monoclinic FeNi₂(001) surface in P2/m, #10 (thickness t = 12.1 Å) was studied in optB88-vdW, where its DOS within ~0.2 eV of EF equals 0.999 states/eV per atom, its spin polarization around the Fermi energy equals -68.02 % and its largest local magnetic moment (spin contribution) equals 2.854 μB.
cubic CaTiO₃ was studied in DFT (PBE), where its bulk elastic modulus equals 177 GPa. Experiment gives CaTiO3 (Pnma) a bulk modulus of 175 GPa (ultrasonic interferometry).
alpha-Mg₃Bi₂(112̄0) surface in P3̄m1, #164 (thickness t = 7.1 Å) was studied in DFT (PBE), where its mean nearest-neighbour distance equals 2.958 angstrom, its slab thickness d between the centres of the outermost atoms equals 5.186 angstrom and its minimum interatomic distance equals 2.925 angstrom.
Within DFT (PBE), the neutral nitrogen vacancy (site 4 of 4) in alpha-Si₃N₄ (28-site supercell) is found to have an average outward movement of the atoms coordinating the defect site of -0.077 angstrom and a largest displacement magnitude among host-lattice atoms of 0.077 angstrom.
Within PET-OMat-S (machine-learned potential), a neutral bismuth-on-tellurium antisite defect (site 3 of 4) in kochkarite (PbBi₄Te₇) in P3̄m1, #164 (pure-element reservoirs, 36-atom supercell) (remark: doubtful: it includes the strain energy of another functional's geometry) is found to have an E_f of 0.67 eV.
α-BeCl₂ in Ibam, #72 was studied in GW (G₀W₀@PBEsol), where its calculated bandgap energy equals 9.17 eV.
Within DFT (PBE), the (11-20) surface of WC-type NbN in P-6m2 (7.4 Å film) is found to have an E_vac − EF of 4.05 eV. When NbN (phase not stated) is measured, the work function is 3.92 eV.
The (11-20) surface of CsBrF6 in R-3 (11.9 Å film) was studied in DFT (PBE), where its EA equals 4.32 eV.
Within DFT (PBE), substitutional gold on the copper site in NiAs-type SnCu in P6₃/mmc, #194 (x_Au = 12.5%) is found to have a DOS within ~0.4 eV of EF of 0.314 states/eV per atom.
Sb substituting for S in GeS in R3m (under -3% of biaxial strain in the (0001) plane, 25% Sb) was studied in DFT (PBE) (remark: doubtful), where its cell parameter along the c axis equals 11.86 angstrom.
Within DFT (PBEsol), a (110) film of GaBi (about 11 Å thick, with As for the outermost Bi) is found to have an E_vac − EF of 4.54 eV.
Within DFT (LDA), a two-dimensional structure of trigonal WSSe in P3̄m1, #164 (3 monolayers) is found to have a calculated direct band gap of 1.718 eV. As measured, WSSe (alloy, P63/mmc) has an optical gap of 1.77 eV (1 layer, micro-photoluminescence peak).
Substitutional phosphorus on the oxygen site (next to 2 Ti) in hexagonal Y₃TiO₆ in P6̄2m, #189 (x_P = 5.56%) was studied in DFT (r2SCAN), where its a-axis length equals 6.905 angstrom, its cell parameter along the c axis equals 4.287 angstrom, its doped-site bond distance d_avg, averaged over the 2 nearest neighbours equals 2.284 angstrom and its relative change in volume per atom equals 3.433 %.
Within revPBE, zinc-blende GaSb in F4̄3m, #216 is found to have a V/N of 31.4 Å³/atom.
The (11-20) surface of GeMg2Se3 in P-3m1 (3.9 Å film) was studied in DFT (PBEsol), where its ionization potential equals 5.56 eV.
Within DFT (r2SCAN), orthorhombic TaW₂ in Fmmm, #69 (remark: doubtful: it includes the strain energy of another functional's geometry) is found to have an E_form of -0.06 eV atom⁻¹.
Within PBEsol0, the (11-20) surface of LiGaTe2 in R3m (19.8 Å film) is found to have a calculated direct band gap of 1.552 eV. Measurements on bulk LiGaTe2 (chalcopyrite, I-42d) find a band gap of 2.31 eV.
Within DFT (LDA), a neutral Ge vacancy (next to 2 Ge and 2 Si) in SiGe in Cm (30-atom cell, Ge-rich) is found to have an E_f of 3.37 eV.
Within PBE+D3(BJ), the neutral bromine vacancy in rhombohedral ordered HfNCl₀.₅Br₀.₅ in R3m, #160 (24-site supercell) is found to have an average outward movement of the atoms coordinating the defect site of 0.003 angstrom and a largest displacement magnitude among host-lattice atoms of 0.071 angstrom.
Within DFT (PBE), monoclinic ordered MgSe₀.₄Te₀.₆(100) surface in C2/m, #12 (thickness t = 4.6 Å) is found to have an ionization potential of 5.33 eV.
Within DFT (PBE), a two-dimensional structure of GaS is found to have an ionization potential of 5.98 eV.
face-centered cubic Au(110) surface (thickness t = 13.3 Å) was studied in PBE+D3(BJ), where its DOS within ~0.2 eV of EF equals 0.278 states/eV per atom.
The (001) surface of MnP-type PtGe in Pnma (9.1 Å film) was studied in AM05 (remark: doubtful: it includes the strain energy of another functional's geometry), where its surface energy σ equals 1.47 J m-2.
Within DFT (PBE), the (11-20) surface of Sr2NF in R-3m (7.6 Å film) is found to have an ionization potential of 2.41 eV.
Within HSE06@PBE, a two-dimensional structure of trigonal CaPb₃I₈ in P3̄m1, #164 (2 monolayers) is found to have a calculated bandgap energy of 3.40 eV.
Within DFT (PBEsol), monoclinic B₄N₃P in Cm, #8 is found to have a V/N of 7.3 Å³/atom.
Within MS2, rhombohedral Ta₂CAl(112̄0) surface in R3̄m, #166 (thickness t = 9.2 Å) is found to have an E_vac − EF of 3.82 eV.
Within PBE+D3, cubic ordered Zn₀.₂₅Hg₀.₇₅S in P4̄3m, #215 is found to have a ΔE_mix vs. F4̄3m HgS and F4̄3m ZnS of 10.84 meV atom⁻¹.
rhombohedral ordered Ga₀.₅AlIn₀.₅O₃ in R3, #146 was studied in HSE06@PBE, where its calculated largest energy gap near the Fermi level equals 4.944 eV and its calculated gap between the highest occupied and lowest unoccupied levels equals 4.944 eV.
trigonal MgGeN₂(112̄0) surface in P3m1, #156 (thickness t = 16.0 Å) was studied in vdW-DF-C09, where its EA equals 3.92 eV.
Within SevenNet-l3i5 (machine-learned potential), monoclinic Zr₄CN₃ in C2/m, #12 is found to have a bulk elastic modulus of 242 GPa.
Within DFT (LDA), substitutional indium on the lead site (site 2 of 2) in trigonal Pb₄CdSnTe₆ in P3̄m1, #164 (1 in every 12 substituted) (remark: doubtful) is found to have a total magnetization of the cell of 0.146 μB and a largest local magnetic moment (spin contribution) of 0.018 μB.